PBEsol, quasi-harmonic to first order gives Ga12PtTb4 (Im-3m) a PBEsol coefficient of linear thermal expansion (CLTE) at 300 K, averaged over the three axes of 14.7 ppm/K, a linear thermal expansivity α averaged from 300 K to 1000 K using the PBEsol functional of 15.2 ppm/K, an average Grüneisen parameter at 300 K (PBEsol) of 1.80 and an isochoric thermal pressure coefficient at 300 K calculated with the PBEsol functional of 3.96 MPa/K.
PBEsol, quasi-harmonic to first order gives NbCr2Y4SbO14 (C2) a PBEsol coefficient of linear thermal expansion (CLTE) at 300 K, averaged over the three axes of 8.0 ppm/K, a linear thermal expansivity α averaged from 300 K to 1000 K using the PBEsol functional of 9.3 ppm/K, an average Grüneisen parameter at 300 K (PBEsol) of 1.56 and an isochoric thermal pressure coefficient at 300 K calculated with the PBEsol functional of 4.20 MPa/K.
PBEsol, quasi-harmonic to first order predicts that ordered Ba0.5Sr0.5F2 (P4/mmm) has a PBEsol coefficient of linear thermal expansion (CLTE) at 300 K, averaged over the three axes of 20.7 ppm/K, an average Grüneisen parameter at 300 K (PBEsol) of 1.84 and an isochoric thermal pressure coefficient at 300 K calculated with the PBEsol functional of 3.98 MPa/K.
PBEsol, quasi-harmonic to first order predicts that zircon-type NbBO4 has a PBEsol coefficient of linear thermal expansion (CLTE) at 300 K, averaged over the three axes of 3.3 ppm/K, a linear thermal expansivity α averaged from 300 K to 1000 K using the PBEsol functional of 4.9 ppm/K, an average Grüneisen parameter at 300 K (PBEsol) of 0.92, an isochoric thermal pressure coefficient at 300 K calculated with the PBEsol functional of 2.60 MPa/K, an αa at 300 K (PBEsol) of 3.5 ppm/K and an axial thermal expansivity in the b direction at 300 K from DFT-PBEsol of 3.5 ppm/K.
PBEsol, quasi-harmonic to first order gives CoNi4Be8 (R-3m) a PBEsol coefficient of linear thermal expansion (CLTE) at 300 K, averaged over the three axes of 10.6 ppm/K, a linear thermal expansivity α averaged from 300 K to 1000 K using the PBEsol functional of 13.0 ppm/K, an average Grüneisen parameter at 300 K (PBEsol) of 1.47 and an isochoric thermal pressure coefficient at 300 K calculated with the PBEsol functional of 5.47 MPa/K.
PBEsol, quasi-harmonic to first order gives ScSbO4 (I-4m2) a PBEsol coefficient of linear thermal expansion (CLTE) at 300 K, averaged over the three axes of 2.6 ppm/K, a linear thermal expansivity α averaged from 300 K to 1000 K using the PBEsol functional of 4.0 ppm/K, an average Grüneisen parameter at 300 K (PBEsol) of 0.51 and an isochoric thermal pressure coefficient at 300 K calculated with the PBEsol functional of 1.17 MPa/K.
When MnCaO3 (Pnma) is measured, the linear thermal expansion coefficient is 17.5 10⁻⁶/K. PBEsol, quasi-harmonic to first order gives MnCaO3 (Pnma) a PBEsol coefficient of linear thermal expansion (CLTE) at 300 K, averaged over the three axes of 8.9 ppm/K, a linear thermal expansivity α averaged from 300 K to 1000 K using the PBEsol functional of 10.7 ppm/K, an average Grüneisen parameter at 300 K (PBEsol) of 1.59 and an isochoric thermal pressure coefficient at 300 K calculated with the PBEsol functional of 5.05 MPa/K.
PBEsol, quasi-harmonic to first order gives Mg4B6O13 (I-43m) a PBEsol coefficient of linear thermal expansion (CLTE) at 300 K, averaged over the three axes of 3.2 ppm/K, a linear thermal expansivity α averaged from 300 K to 1000 K using the PBEsol functional of 5.5 ppm/K, an average Grüneisen parameter at 300 K (PBEsol) of 0.66 and an isochoric thermal pressure coefficient at 300 K calculated with the PBEsol functional of 1.63 MPa/K.
In experiments on PtCaO3 (Cmcm), the Grüneisen parameter is 1.16 (291 K, expansion and compression by neutron powder diffraction). PBEsol, quasi-harmonic to first order gives post-perovskite PtCaO3 a PBEsol coefficient of linear thermal expansion (CLTE) at 300 K, averaged over the three axes of 7.8 ppm/K, a linear thermal expansivity α averaged from 300 K to 1000 K using the PBEsol functional of 9.3 ppm/K, an average Grüneisen parameter at 300 K (PBEsol) of 1.34 and an isochoric thermal pressure coefficient at 300 K calculated with the PBEsol functional of 3.72 MPa/K.
PBEsol, quasi-harmonic to first order predicts that CoReTb (Imma) has a PBEsol coefficient of linear thermal expansion (CLTE) at 300 K, averaged over the three axes of 6.9 ppm/K, a linear thermal expansivity α averaged from 300 K to 1000 K using the PBEsol functional of 7.0 ppm/K, an average Grüneisen parameter at 300 K (PBEsol) of 1.36 and an isochoric thermal pressure coefficient at 300 K calculated with the PBEsol functional of 3.38 MPa/K.